Q: What does GFN1-xTB (tight binding) give for ZrSi7C8 [P3m1]?
A: The mean atomic volume is 12.0 Å³/atom.

Q: What does LDA give for MnCoAgSn [F-43m] (+1.6% [111] uniaxial strain)?
A: The mean atomic volume is 14.5 Å³/atom.

Task: estimate the PET-OMat-S (machine-learned potential) result for ordered Zr0.5Ti0.5N [P4/mmm].
Answer: mean atomic volume 11.0 Å³/atom

Task: estimate the GGA-PBEsol result for Ti6GaAlC2 [P4/mmm].
Answer: mean atomic volume 14.1 Å³/atom

Task: estimate the PW91 result for NiSb [Cmcm].
Answer: mean atomic volume 17.9 Å³/atom
Measurements on NiSb (P63/mmc) find a volume of 17.28 Å³/atom (diffraction).

Q: What does SevenNet-0 (machine-learned potential) give for ordered Mg0.125Cd0.25Zn0.625Te [P3m1]?
A: The mean atomic volume is 31.8 Å³/atom.

Task: estimate the GGA-PBEsol result for YbC6 [P63/mmc] (-1.5% biaxial strain in the (0001) plane).
Answer: mean atomic volume 9.9 Å³/atom

Task: estimate the GFN1-xTB (tight binding) result for GeSi2 [Cm] (+1% [010] uniaxial strain).
Answer: mean atomic volume 22.8 Å³/atom

Task: estimate the GGA-PBE result for LaYGa2O6 [I-42m].
Answer: mean atomic volume 11.8 Å³/atom

Q: What does PET-OMat-S (machine-learned potential) give for fcc cobalt?
A: The mean atomic volume is 10.9 Å³/atom.
As measured, it has a volume of 11.17 Å³/atom (diffraction).

Q: What does MACE-MPA-0 (machine-learned potential) give for Bi2TiAlO6 [P4/mmm] (at 6 GPa)?
A: The mean atomic volume is 11.4 Å³/atom.

Q: What does GGA-PBEsol give for Ta3AlC2 [P63/mmc]?
A: The mean atomic volume is 13.1 Å³/atom.
Experiment gives Ta3AlC2 (P63/mmc) a volume of 13.18 Å³/atom (293 K, diffraction).

Q: What does GGA-PBEsol give for HfWO5 [Pm]?
A: The mean atomic volume is 13.6 Å³/atom.

Q: What does GGA-PBEsol give for LiCuIBr [P3m1]?
A: The mean atomic volume is 25.8 Å³/atom.

Q: What does PBE+D3 give for low cristobalite (silicon dioxide)?
A: The mean atomic volume is 13.9 Å³/atom.
Measurements on SiO2 (P41212) find a volume of 14.27 Å³/atom (296 K, diffraction).

Q: What does GGA-PBEsol give for SrCaTiMnO6 [Pmmm] (under biaxial strain of -0.75% in the (001) plane)?
A: The mean atomic volume is 10.9 Å³/atom.

Task: estimate the GGA-PBEsol result for Hf (hafnium) [P6/mmm].
Answer: mean atomic volume 21.7 Å³/atom
Experiment gives Hf (P63/mmc) a volume of 22.38 Å³/atom (diffraction).

Q: What does PET-OMat-S (machine-learned potential) give for Nb2Te [P-3m1]?
A: The mean atomic volume is 20.5 Å³/atom.

Task: estimate the rev-vdW-DF2 result for MgGeO2 [P4mm] (at 3 GPa).
Answer: mean atomic volume 13.7 Å³/atom

Q: What does revTPSS give for MnGe2 [I4/mcm]?
A: The mean atomic volume is 14.2 Å³/atom.

Q: What does PBE+D3(BJ) give for FeZnAsCl [Cm] (under biaxial strain of +2.4% in the (001) plane)?
A: The mean atomic volume is 22.4 Å³/atom.

Q: What does GFN1-xTB (tight binding) give for WTiS2Se2 [P3m1] (at 3 GPa)?
A: The mean atomic volume is 16.6 Å³/atom.

Task: estimate the SevenNet-0+D3(BJ) (machine-learned potential) result for LiBr [Pm-3m].
Answer: mean atomic volume 20.2 Å³/atom
When LiBr (Fm-3m) is measured, the volume is 20.81 Å³/atom (diffraction).

Task: estimate the PET-OMAD-S (machine-learned potential) result for Sc2In [P6_3/mmc] (under biaxial strain of -2.4% in the (10-10) plane).
Answer: mean atomic volume 21.6 Å³/atom